Task: estimate the B3LYP result for AgCuIn2Te4 (space group I-42m).
Answer: calculated band gap 0.79 eV

Task: estimate the PET-OMat-S (machine-learned potential) result for Cu2MgSiS4 (space group Pc).
Answer: volume 19.0 Å³/atom
In the lab, Cu2MgSiS4 (Pmn21) shows a volume of 18.83 Å³/atom (293 K, diffraction).

Task: estimate the TM result for BeO (space group P42/mnm).
Answer: median energy of the optical transitions 13.91 eV

Q: What does GGA-PBEsol give for Nd2Ru2GeSi (space group P4mm) (at 4 gigapascals)?
A: The lattice constant a is 4.177 Å, the lattice constant c is 6.582 Å, the density is 8.548 g/cm³, the mean distance to the nearest neighbour is 2.607 Å and the mean distance from the Nd site to its 10 nearest neighbours is 3.085 Å.

Task: estimate the MACE-MPA-0+D3(BJ) (machine-learned potential) result for orthorhombic Sb2Se3 (-2% uniaxial strain parallel to [001]).
Answer: volume 27.2 Å³/atom
In the lab, unstrained Sb2Se3 (Pnma) shows a volume of 27.09 Å³/atom (diffraction).

Q: What does GGA-PBEsol give for Zr2VGa3 (space group R-3m)?
A: The magnetic moment is 0.06 μB/atom.

Q: What does optB88-vdW give for Sr2Ca4TeSe5 (space group C2/m) (remark: doubtful: it includes the strain energy of another functional's geometry)?
A: The energy of mixing from SrCa2Te3 and SrCa2Se3 in the P-3m1 structure is 11.54 meV/atom.

Task: estimate the PET-OMat-S (machine-learned potential) result for Cu2InMnSe4 (space group I-42m).
Answer: volume 23.8 Å³/atom

Q: What does HSE give for YZrAs2 (space group C2/m)?
A: The calculated band gap is 0.00 eV.

Task: estimate the evGW0@r2SCAN result for Na2HfI6 (space group R-3).
Answer: calculated smallest direct gap 4.344 eV

Task: estimate the HSE result for BaMgPH (space group P6_3mc) ((0001) plane strained biaxially by -1%) (remark: without LO-TO splitting).
Answer: highest zone-center phonon 1184 cm-1

Q: What does HSE give for Hf4RhZn (space group P4/mmm)?
A: The density of states within about 0.2 eV of the Fermi level is 0.442 states/eV per atom.

Q: What does PET-MAD-S 1.6 (machine-learned potential) give for In3AlP4 (space group R3m)?
A: The lowest optical phonon at the zone centre (negative if imaginary) is 46.15 cm⁻¹.

Task: estimate the GGA-PBEsol result for Sr2CuO2F (space group R-3m).
Answer: volume 18.0 Å³/atom

Task: estimate the r²SCAN result for Mg5SeTe4 (space group I-4m2) ((001) plane strained biaxially by -3%) (remark: without LO-TO splitting).
Answer: highest zone-center phonon 311 cm-1

Q: What does PET-OMat-S (machine-learned potential) give for Hf2VCN2 (space group Cm)?
A: The shear modulus (Hill average) is 114.0 GPa, the Young's modulus (Hill average) is 294.6 GPa, the Poisson's ratio (Hill average) is 0.291, the longitudinal speed of sound in a polycrystal is 5.928 km/s, the transverse speed of sound in a polycrystal is 3.217 km/s and the elastic Debye temperature is 476.9 K.

Task: estimate the DD-r2SCANH result for K2Na2OSe (space group P4mm) ((100) plane strained biaxially by +1.6%).
Answer: calculated band gap 3.95 eV

Q: What does HISS+SOC give for BaPb2N2 (space group P-3m1) (cell parameters taken from BaCd2N2)?
A: The calculated band gap is 0.54 eV.

Q: What does PET-MAD-S 1.6 (machine-learned potential) give for SnGeS4 (space group Pc)?
A: The shear modulus (Hill average) is 14.15 GPa, the Young's modulus (Hill average) is 34.60 GPa, the highest zone-centre vibration of the computed cell is 406.0 cm⁻¹, the energy of mixing from SnS2 and GeS2 in the Pna21 structure is -3.543 meV/atom, the Poisson's ratio (Hill average) is 0.222 and the longitudinal speed of sound in a polycrystal is 3.410 km/s.

Q: What does r²SCAN give for MgLaZnIn2 (space group I4mm)?
A: The formation energy is -0.42 eV/atom.

Q: What does PET-OMat-S (machine-learned potential) give for CdS (space group I4/m)?
A: The lowest optical phonon at the zone centre (negative if imaginary) is 34.71 cm⁻¹.

Task: estimate the HSE result for Sc4Sb3S (space group Cmmm).
Answer: formation energy -1.31 eV/atom

Q: What does HSE give for CuSiSbS (space group R3m)?
A: The calculated band gap is 1.02 eV.

Q: What does GGA-PBEsol give for rock-salt ScSe (space group Fm-3m) (+2% biaxial strain in the (001) plane, other dimensions held)?
A: The density of states within about 0.2 eV of the Fermi level is 0.631 states/eV per atom, the mean Fermi velocity is 6.346 10⁵ m/s, the energy relative to the unstrained cell is 11.57 meV/atom and the mean in-plane stress, positive in tension is 4.406 GPa.